Task: estimate the r2SCAN+rVV10 result for C4H18Cl6Hg3N2O2S2 (P-1).
Answer: volume per atom 12.4 Å³/atom
In the lab, it shows a volume of 12.81 Å³/atom (193 K, diffraction).